Crystal & Space group & Case & Method & Remark & Result & experiment \\
\hline
orthorhombic AuPb$_{4}$ & Ccce & Ccce (Ccca) before relaxation & LDA & - & mean density of states in a window of roughly ±0.2 eV centred on E$_{F}$ 0.503 states/eV per atom & - \\
tetragonal BaIrO$_{4}$Sr & I4mm & +2.4% (001) biaxial strain & LDA & - & mean density of states in a window of roughly ±0.2 eV centred on E$_{F}$ 0.581 states/eV per atom & - \\
rhombohedral AgAuBiPd & R-3m & - & r2SCAN & - & mean density of states in a window of roughly ±0.2 eV centred on E$_{F}$ 0.319 states/eV per atom & - \\
orthorhombic BaLi$_{4}$MgSi$_{2}$ & Pmm2 & - & LDA & doubtful: the average over energy may be far from the value at the Fermi level itself, and can even change the other way & mean density of states in a window of roughly ±0.2 eV centred on E$_{F}$ 0.176 states/eV per atom & - \\
tetragonal Cl$_{2}$CsITi & P4/mmm & [100] axis strained by -2.25%, remaining dimensions unchanged & revPBE & - & mean density of states in a window of roughly ±0.2 eV centred on E$_{F}$ 0.785 states/eV per atom; spin polarisation of the electronic states near the Fermi level 100 %; maximum atom-resolved spin moment 1.812 Bohr magnetons; elastic strain energy 1.783 meV/atom; uniaxial stress (+ tensile, − compressive) -0.964 GPa & - \\
tetragonal Fe$_{3}$MnPd$_{2}$Pt$_{2}$ & P4mm & ε_[001] = -3.6%, uniaxial & r2SCAN & - & mean density of states in a window of roughly ±0.2 eV centred on E$_{F}$ 0.638 states/eV per atom; spin polarisation of the electronic states near the Fermi level -66.47 %; maximum atom-resolved spin moment 4.131 Bohr magnetons & - \\
orthorhombic GePb$_{5}$Sn$_{2}$ & Pmm2 & - & PBEsol & - & mean density of states in a window of roughly ±0.2 eV centred on E$_{F}$ 0.214 states/eV per atom & - \\
cubic CoNb & Pm-3m & - & PBE & - & mean density of states in a window of roughly ±0.2 eV centred on E$_{F}$ 0.663 states/eV per atom; Fermi velocity averaged over the Fermi surface 3.967 10⁵ m/s; spin polarisation of the electronic states near the Fermi level 28.08 %; maximum atom-resolved spin moment 1.474 Bohr magnetons & - \\
TiNb2TaSi4 & Pmm2 & - & PBEsol & - & mean density of states in a window of roughly ±0.2 eV centred on E$_{F}$ 0.455 states/eV per atom & - \\
trigonal Al$_{2}$CGeMg & P3m1 & ε_[0001] = +1.2%, uniaxial & r2SCAN & - & mean density of states in a window of roughly ±0.2 eV centred on E$_{F}$ 0.136 states/eV per atom; elastic strain energy 0.845 meV/atom; uniaxial stress (+ tensile, − compressive) 1.410 GPa & - \\
L10 NiCu & P4/mmm & +3% biaxial strain in the (100) plane & LDA & doubtful & mean density of states in a window of roughly ±0.2 eV centred on E$_{F}$ 1.093 states/eV per atom & - \\
hexagonal OZr$_{3}$ & P6$_{3}$22 & +1.5% (10-10) biaxial strain & r2SCAN & doubtful: the average over energy may be far from the value at the Fermi level itself, and can even change the other way & mean density of states in a window of roughly ±0.2 eV centred on E$_{F}$ 0.645 states/eV per atom & - \\
hexagonal GeNa$_{6}$S & P-6m2 & - & PBEsol & - & mean density of states in a window of roughly ±0.2 eV centred on E$_{F}$ 0.274 states/eV per atom & - \\
tetragonal Ge$_{3}$Sn & P-4m2 & ε_[110] = -2.4%, uniaxial & LDA & - & mean density of states in a window of roughly ±0.2 eV centred on E$_{F}$ 0.035 states/eV per atom; elastic strain energy 3.578 meV/atom; uniaxial stress (+ tensile, − compressive) -1.911 GPa & - \\
MgSc7 & P-6m2 & +2.4% biaxial strain in the (0001) plane & LAK & - & mean density of states in a window of roughly ±0.2 eV centred on E$_{F}$ 1.726 states/eV per atom & - \\
monoclinic Ge$_{2}$In$_{2}$STe$_{4}$ & Cm & at 2 gigapascals & PBEsol & - & mean density of states in a window of roughly ±0.2 eV centred on E$_{F}$ 0.334 states/eV per atom & - \\
Nb4VC2N3 & P-6m2 & -1.5% uniaxial strain along [11-20] & PBE+SOC & - & mean density of states in a window of roughly ±0.2 eV centred on E$_{F}$ 0.482 states/eV per atom & - \\
rhombohedral Ag$_{3}$AuIn & R3m & +1.5% (0001) biaxial strain & PBEsol & - & mean density of states in a window of roughly ±0.2 eV centred on E$_{F}$ 0.294 states/eV per atom; mean biaxial stress (tension positive) 2.168 GPa & - \\
tetragonal BaCdGa$_{2}$Pd & P4/nmm & - & rev-vdW-DF2 & - & mean density of states in a window of roughly ±0.2 eV centred on E$_{F}$ 0.653 states/eV per atom & - \\
trigonal SeTe$_{3}$VW & P3m1 & - & rev-vdW-DF2 & - & mean density of states in a window of roughly ±0.2 eV centred on E$_{F}$ 0.340 states/eV per atom; spin polarisation of the electronic states near the Fermi level -43.30 %; maximum atom-resolved spin moment 0.798 Bohr magnetons & - \\
L12 Ag$_{3}$Au & Pm-3m & - & optB88-vdW & - & mean density of states in a window of roughly ±0.2 eV centred on E$_{F}$ 0.279 states/eV per atom & - \\
monoclinic Se$_{4}$V$_{3}$ & C2/m & - & LDA & - & mean density of states in a window of roughly ±0.2 eV centred on E$_{F}$ 0.665 states/eV per atom; spin polarisation of the electronic states near the Fermi level 3.94 %; maximum atom-resolved spin moment 1.434 Bohr magnetons & - \\
In3Te4 & R-3m & +2.4% biaxial strain in the (0001) plane & vdW-DF-cx & - & mean density of states in a window of roughly ±0.2 eV centred on E$_{F}$ 0.280 states/eV per atom & - \\
monoclinic InPd$_{2}$Sr$_{2}$ & C2/c & +4.5% (100) biaxial strain & LAK & - & mean density of states in a window of roughly ±0.2 eV centred on E$_{F}$ 0.420 states/eV per atom & - \\
GaAl2BSb4 & P3m1 & - & r2SCAN & - & mean density of states in a window of roughly ±0.2 eV centred on E$_{F}$ 0.033 states/eV per atom & - \\
monoclinic Ge$_{3}$Ni$_{3}$PdSi & Pm & ε_[100] = +2.4%, uniaxial & PW91 & - & mean density of states in a window of roughly ±0.2 eV centred on E$_{F}$ 0.311 states/eV per atom & - \\
Ni2GeSi & P21/m & at 7.5 GPa & PBE & - & mean density of states in a window of roughly ±0.2 eV centred on E$_{F}$ 0.268 states/eV per atom & - \\
hexagonal CoGe$_{2}$IrMn$_{2}$ & P-6m2 & +2% (0001) biaxial strain & LDA & - & mean density of states in a window of roughly ±0.2 eV centred on E$_{F}$ 0.750 states/eV per atom; spin polarisation of the electronic states near the Fermi level -2.84 %; maximum atom-resolved spin moment 2.789 Bohr magnetons & - \\
fct FePt & - & - & PBEsol & - & mean density of states in a window of roughly ±0.2 eV centred on E$_{F}$ 0.679 states/eV per atom; Fermi velocity averaged over the Fermi surface 4.997 10⁵ m/s; spin polarisation of the electronic states near the Fermi level -40.16 %; maximum atom-resolved spin moment 2.976 Bohr magnetons & ordered moment 2.8 μB (for Fe, by neutron diffraction, on a bulk sample) \\
rhombohedral Al$_{2}$Cu$_{4}$Ni & R3m & +2.25% (0001) biaxial strain & PBE & - & mean density of states in a window of roughly ±0.2 eV centred on E$_{F}$ 0.386 states/eV per atom; elastic strain energy 8.199 meV/atom; mean biaxial stress (tension positive) 4.451 GPa & - \\
orthorhombic Cu$_{6}$GaPb & Pmm2 & - & PW91 & - & mean density of states in a window of roughly ±0.2 eV centred on E$_{F}$ 0.292 states/eV per atom & - \\
S$_{2}$Ta & - & 2D slab & r2SCAN & - & mean density of states in a window of roughly ±0.2 eV centred on E$_{F}$ 0.736 states/eV per atom; mean in-plane stiffness (2D Young's modulus) 112.0 N/m & - \\